Calculated properties

trigonal HfSi2CGe2 [P3m1] by PET-MAD-S 1.6 (machine-learned potential) => volume 19.2 Å^3/atom
rhombohedral FeMgO3 [R-3] by SevenNet-l3i5 (machine-learned potential) => volume 10.4 Å^3/atom
ZnTe [F-43m] by revPBE+D3(BJ) => volume 27.7 Å^3/atom; vs measured: volume 28.08 Å³/atom (diffraction)
orthorhombic AlInPAs [Pmm2], -1.5% biaxial strain in the (001) plane by GGA-PBEsol => volume 23.7 Å^3/atom
hexagonal WS2 [P6_3/mmc], -2% biaxial strain in the (0001) plane by GFN1-xTB (tight binding) => volume 16.5 Å^3/atom; vs measured: unstrained WS2 (P63/mmc): volume 17.68 Å³/atom (diffraction)
cubic SrTiO3 [Pm-3m] by GGA-PBEsol => volume 11.9 Å^3/atom; vs measured: volume 11.91 Å³/atom (diffraction)
Nb2CAs MAX phase [P63/mmc], -1.5% biaxial strain in the (0001) plane by MACE-MPA-0 (machine-learned potential) => volume 14.4 Å^3/atom
tetragonal KCsF2 [P4/mmm] by PBE+D3 => volume 24.2 Å^3/atom